{"compound": "(100) BaZnOS surface", "space_group": "Pca2₁, No. 29", "system": "thickness t = 6.2 Å", "method": "HSE06", "theoretical band gap [eV]": 3.3, "observed": "bulk BaZnOS (orthorhombic): band gap 3.9 eV"}
{"compound": "InBr3", "space_group": "C2/m", "system": "sheet, 2 layers", "method": "GW (G0W0@PBEsol)", "theoretical band gap [eV]": 5.0}
{"compound": "(110) Ti₂Ga₃ surface", "space_group": "P4/m, No. 83", "system": "thickness t = 8.8 Å", "method": "GGA-PBEsol", "theoretical band gap [eV]": 0.0}
{"compound": "(110) MgSc₂Ni surface", "space_group": "P4/mmm, No. 123", "system": "thickness t = 4.5 Å", "method": "r²SCAN", "theoretical band gap [eV]": 0.0}
{"compound": "In3GaAs4", "space_group": "Amm2", "method": "evGW0@r2SCAN", "theoretical band gap [eV]": 0.5, "observed": "In0.75Ga0.25As (alloy, F-43m): band gap 0.57 eV (12 K, band-to-band photoluminescence peak)"}
{"compound": "(0001) hexagonal NbSi₂ surface", "system": "thickness t = 8.8 Å", "method": "LDA", "theoretical band gap [eV]": 0.0, "observed": "bulk NbSi2 (P6222): band gap 0 eV (a metal, no gap)"}
{"compound": "(100) YRuSi surface", "space_group": "P4/nmm, No. 129", "system": "thickness t = 10.4 Å", "method": "r²SCAN", "theoretical band gap [eV]": 0.0}
{"compound": "(100) NaZnAsO₄ surface", "space_group": "I-4, No. 82", "system": "thickness t = 12.8 Å", "method": "GGA-PBEsol", "theoretical band gap [eV]": 2.5}
{"compound": "Mg2CdO3", "space_group": "Cc", "system": "(010) surface, 10.1 Å film", "method": "HISS", "theoretical band gap [eV]": 4.0}
{"compound": "RbK₂Br₃", "space_group": "P-3m1, No. 164", "method": "HSE06", "theoretical band gap [eV]": 5.5}
{"compound": "BaBi3", "space_group": "Pm-3m", "system": "(311) surface, 9.1 Å film", "method": "GGA-PBEsol", "theoretical band gap [eV]": 0.0}
{"compound": "(110) YRhSb surface", "space_group": "F-43m, No. 216", "system": "thickness t = 11.4 Å", "method": "AM05", "theoretical band gap [eV]": 0.0}
{"compound": "HfAgZn", "space_group": "P-6m2, No. 187", "method": "HSE06", "theoretical band gap [eV]": 0.0}
{"compound": "Sc5SbSe5", "system": "(100) film, about 12 Å thick (on the ordered crystal's own axes)", "method": "optB88-vdW", "theoretical band gap [eV]": 0.0}
{"compound": "(100) SrIrGe₃ surface", "space_group": "I4mm, No. 107", "system": "thickness t = 13.3 Å", "method": "LDA", "theoretical band gap [eV]": 0.0}
{"compound": "(110) TaPt surface", "space_group": "P4/nmm, No. 129", "system": "thickness t = 11.8 Å", "method": "HSE12s", "theoretical band gap [eV]": 0.0, "observed": "bulk TaPt (phase not stated): band gap 0 eV (a metal, no gap)"}
{"compound": "(110) MoRu₃Si₂ surface", "space_group": "P4/mmm, No. 123", "system": "thickness t = 8.1 Å", "method": "r²SCAN", "theoretical band gap [eV]": 0.0}
{"compound": "HfSnPtSe6", "space_group": "Cm", "system": "sheet, 2 layers", "method": "HSEsol", "theoretical band gap [eV]": 1.5}
{"compound": "(100) Li₂SrSnSe₄ surface", "space_group": "I-42m, No. 121", "system": "thickness t = 10.5 Å", "method": "rev-vdW-DF2", "theoretical band gap [eV]": 1.9}
{"compound": "MgGeN2", "space_group": "I-42d", "system": "(110) surface, 8.3 Å film", "method": "rMS-RPBEl", "theoretical band gap [eV]": 2.1, "observed": "MgGeN2 (Pna21): band gap 4.28 eV (film, optical transmittance)"}
{"compound": "(11-20) KPF₆ surface", "space_group": "R-3, No. 148", "system": "thickness t = 14.6 Å", "method": "r²SCAN", "theoretical band gap [eV]": 8.5}
{"compound": "MgSc₂SnO₆", "system": "(10-10)-oriented film, ca. 9 Å thick, in the ordered crystal's own setting", "method": "r²SCAN", "theoretical band gap [eV]": 1.7}
{"compound": "(001) BaSn₂O₃ surface", "space_group": "Imma, No. 74", "system": "thickness t = 10.3 Å", "method": "HSE06", "theoretical band gap [eV]": 1.7}
{"compound": "(100) WCrB surface", "space_group": "Immm, No. 71", "system": "thickness t = 9.1 Å", "method": "GGA-PBEsol", "theoretical band gap [eV]": 0.0}